orthorhombic cadmium sulfide CdS2 (Pnnm, No. 58) | DFT-r2SCAN | modulus of rigidity 22 GPa | elastic modulus (E) 59 GPa
W2Ni9Pt (I4/mmm) | DFT-r2SCAN | modulus of rigidity 111 GPa | elastic modulus (E) 290 GPa
rhombohedral Sr2NF (R-3m, No. 166) | DFT-r2SCAN | modulus of rigidity 38 GPa | elastic modulus (E) 94 GPa
monoclinic CePO4 (P2_1/c, No. 14) | r2SCAN+U | modulus of rigidity 55 GPa | elastic modulus (E) 143 GPa [measured: shear modulus 58 GPa (polycrystal), Young's modulus 150 GPa (polycrystal)]
trigonal ordered Ge0.5Si0.5 (P-3m1, No. 164) | DFT-r2SCAN | modulus of rigidity 62 GPa | elastic modulus (E) 150 GPa
orthorhombic Na3LaH2O2 (Pmma, No. 51) | DFT-r2SCAN | modulus of rigidity 26 GPa | elastic modulus (E) 65 GPa
monoclinic NiSn intermetallic (C2/m, No. 12) | DFT-r2SCAN | modulus of rigidity 63 GPa | elastic modulus (E) 162 GPa
rhombohedral La3Ga4ClF (R3m, No. 160) | r2SCAN+rVV10 | modulus of rigidity 37 GPa | elastic modulus (E) 93 GPa
CaTa2O6 (Amm2) | DFT-r2SCAN | modulus of rigidity 87.3 GPa | elastic modulus (E) 229 GPa
Zr9SiAs8 (R-3) | DFT-r2SCAN | modulus of rigidity 67 GPa | elastic modulus (E) 170 GPa
monoclinic barium mercury telluride BaHgTe2 (P2_1/c, No. 14) | r2SCAN+rVV10 | modulus of rigidity 11 GPa | elastic modulus (E) 27 GPa
orthorhombic OsIr2 intermetallic (Cmcm, No. 63) | DFT-r2SCAN | modulus of rigidity 165 GPa | elastic modulus (E) 435 GPa
tetragonal calcium telluride Ca5Te3 (P4/nmm, No. 129) | r2SCAN+rVV10 | modulus of rigidity 20 GPa | elastic modulus (E) 49 GPa
orthorhombic zirconium cobalt silicide ZrCoSi (Pnma, No. 62) | DFT-r2SCAN | modulus of rigidity 96 GPa | elastic modulus (E) 241 GPa
tetragonal rubidium lead bromide RbPb2Br5 (I4/mcm, No. 140) | r2SCAN+rVV10 | modulus of rigidity 12 GPa | elastic modulus (E) 31 GPa
YBiSc2S6 (R3) | DFT-r2SCAN | modulus of rigidity 31 GPa | elastic modulus (E) 81 GPa